Simulation summary

Q: What does PBEsol give for GaN [P63/mmc]?
A: The calculated smallest direct gap is 1.739 eV.
Experiment gives GaN (wurtzite, P63mc) a band gap of 3.4 eV (optical).

Q: What does PBEsol give for SnGeSi2O8 [P1] (-2.4% biaxial strain in the (001) plane)?
A: The E_strain is 2.368 meV/atom and the average in-plane stress (σxx + σyy)/2 (tensile > 0) is -0.709 GPa.

Task: estimate the PBEsol result for BiGa2N3 [Cm].
Answer: CBM effective mass 0.45 mₑ

Task: estimate the WC result for TiSi [Cmmm, No. 65] (+1% biaxial strain in the (001) plane).
Answer: near-Fermi-level density of states (DOS, window half-width ≈ 0.2 eV) 0.584 states/eV per atom

Task: estimate the PET-OMAD-S (machine-learned potential) result for pyrite-type PtSb2 [Pa-3].
Answer: bulk modulus B 107 GPa

Q: What does PBE+D3(BJ) give for Ta₂WS₆ [Cm, No. 8]?
A: The lattice parameter a is 5.641 Å, the cell length b is 9.772 Å, the cell parameter along the c axis is 6.216 Å, the volumetric mass density is 7.508 g/cm3, the average nearest-neighbor distance is 2.428 Å and the β (conventional cell) is 107.7 deg.

Task: estimate the PBEsol result for Rh₃Te₈ [R3̄, No. 148] (-0.75% uniaxial strain along [1-100]).
Answer: cell parameter along the c axis 10.93 Å, volumetric mass density 8.462 g/cm3, average nearest-neighbor distance 2.637 Å, minimum first-shell distance around Te 2.634 Å, longest Te–neighbour distance in the first coordination sphere 2.890 Å and average lateral strain 0.199 %

Task: estimate the LDA result for cubic perovskite CsPbF₃ (+1% biaxial strain in the (001) plane) (remark: without LO-TO splitting).
Answer: ω_max(Γ) 253 cm^-1

Q: What does LDA give for ZrSiGeO₆ [P2, No. 3]?
A: The mean atomic volume is 18.0 A^3/atom.

Q: What does PBE give for TiRuNi2Si8 [Cmmm] (remark: doubtful: it includes the strain energy of another functional's geometry)?
A: The formation energy per atom is -0.29 eV per atom.

Task: estimate the SevenNet-l3i5 (machine-learned potential) result for InGaAlAs3 [P3m1].
Answer: Hill-averaged shear modulus GH 27.26 GPa, aggregate Young's modulus Y (VRH) 70.44 GPa, C11 96.63 GPa, C12 37.77 GPa, C13 34.40 GPa and C33 102.2 GPa

Q: What does r2SCAN give for ordered Mg₀.₂₅Zn₀.₇₅O [Cc, No. 9]?
A: The calculated electronic band gap is 1.84 eV.
Measurements on Mg0.25Zn0.75O (alloy, wurtzite, P63mc) find a band gap of 3.8 eV (film, 300 K, optical absorption).

Q: What does rev-vdW-DF2 give for ordered SnS₀.₅SeTe₀.₅ [P3m1, No. 156]?
A: The mean atomic volume is 26.7 A^3/atom.

Task: estimate the revPBE result for a nanosheet of CrCoSeTe (remark: doubtful: it includes the strain energy of another functional's geometry).
Answer: formation energy per atom -0.25 eV per atom

Q: What does LDA give for SiH [P3̄m1, No. 164] (-2% biaxial strain in the (0001) plane) (remark: without LO-TO splitting)?
A: The ω_max(Γ) is 2120 cm^-1.

Task: estimate the WC result for Ti3Ir3GeSi2 [P-62m].
Answer: near-Fermi-level density of states (DOS, window half-width ≈ 0.2 eV) 0.678 states/eV per atom

Task: estimate the SevenNet-l3i5 (machine-learned potential) result for Cu₂GeO₄ [I4̄2m, No. 121] (remark: doubtful: it relaxed to a cell whose proportions differ from the given one's by over 8%).
Answer: lowest optical-branch frequency at the BZ center (negative for an imaginary mode) 62.04 cm^-1

Task: estimate the PBE result for a nanosheet of WSSe (-1.5% biaxial strain in its plane) (remark: without LO-TO splitting).
Answer: ω_max(Γ) 409 cm^-1

Task: estimate the PBE+D3(BJ) result for Ca₂O [R3̄m, No. 166].
Answer: volumetric mass density 2.535 g/cm3, average nearest-neighbor distance 2.452 Å, lattice parameter a 3.516 Å, cell parameter along the c axis 17.65 Å and ⟨dNN⟩ (O site, 6-fold coordination) 2.452 Å

Task: estimate the LDA result for SnS₂ [Fd3̄m, No. 227].
Answer: formation energy per atom -0.51 eV per atom
In experiments on SnS2 (P-3m1), the formation enthalpy is -40 kcal/mol (298 K).

Q: What does PBEsol give for BiCu2Sn [Pmmn]?
A: The formation energy per atom is 0.16 eV per atom.

Q: What does rSCAN give for GeSSe [P3m1] (remark: doubtful: the gap is so narrow that the bands may be inverted)?
A: The harmonic average of the effective mass of holes over crystal directions is 0.511 mₑ.

Task: estimate the PBEsol result for ordered Zr₀.₂₅Ti₀.₇₅O₂ [P2/m, No. 10] (-2% biaxial strain in the (010) plane).
Answer: lowest optical-branch frequency at the BZ center (negative for an imaginary mode) -108.9 cm^-1, mean clamped-ion dielectric constant 7.215 and zero-frequency electronic refractive index (directional average) 2.686

Task: estimate the PET-OMAD-S (machine-learned potential) result for TiW₆ [Fmmm, No. 69] (remark: without LO-TO splitting).
Answer: ω_max(Γ) 244 cm^-1

Q: What does r2SCAN give for ordered Nb₀.₅Ta₀.₅TiSi₂ [Pmm2, No. 25]?
A: The lattice parameter a is 3.553 Å, the cell length b is 7.527 Å, the cell parameter along the c axis is 4.525 Å, the volumetric mass density is 6.612 g/cm3 and the average nearest-neighbor distance is 2.594 Å.

Q: What does PBEsol give for CoPdCu [P3̄m1, No. 164] (-1.5% biaxial strain in the (0001) plane) (remark: doubtful)?
A: The out-of-plane strain ε⊥ for the (0001) orientation is 1.142 %.

Q: What does PBE+D3(BJ) give for CdBiO₂Cl [P2₁/m, No. 11] (+0.5% uniaxial strain along [001]) (remark: doubtful)?
A: The harmonic average of the effective mass of holes over crystal directions is 2.241 mₑ.

Q: What does r2SCAN give for TaMoN2 [P-6m2] (at 6 GPa)?
A: The mean atomic volume is 10.3 A^3/atom.

Q: What does PBEsol give for B₂AsSb [P3m1, No. 156]?
A: The mean atomic volume is 15.8 A^3/atom.

Q: What does PBE give for purple plague (AuAl₂) (-0.75% uniaxial strain along [001])?
A: The near-Fermi-level density of states (DOS, window half-width ≈ 0.2 eV) is 0.306 states/eV per atom, the average electron speed at the Fermi level is 10.87 10⁵ m/s, the E_strain is 0.243 meV/atom and the tension-positive uniaxial stress is -0.539 GPa.

Q: What does PBE give for a nanosheet of GeS (+1.2% biaxial strain in its plane) (remark: doubtful: it relaxed to a cell whose proportions differ from the given one's by over 8%)?
A: The ionization energy is 5.14 eV.

Q: What does PBE give for ordered AlP₀.₅As₀.₅ [R3m, No. 160] (-2.4% biaxial strain in the (0001) plane)?
A: The E_strain is 14.06 meV/atom and the average in-plane stress (σxx + σyy)/2 (tensile > 0) is -4.362 GPa.